How well do first-principles methods describe ZrGeO4 (I41/amd)?

### Lattice constant c
| source | value | notes |
|---|---|---|
| r2SCAN meta-GGA | 6.275 Å | calculated |
| HSE06 hybrid DFT | 6.257 Å | calculated |
| DFT (PBEsol) | 6.262 Å | calculated |
| measured | 6.265 Å | powder, X-ray diffraction |

### Lattice constant a
| source | value | notes |
|---|---|---|
| r2SCAN meta-GGA | 6.712 Å | calculated |
| HSE06 hybrid DFT | 6.701 Å | calculated |
| DFT (PBEsol) | 6.707 Å | calculated |
| measured | 6.694 Å | powder, X-ray diffraction |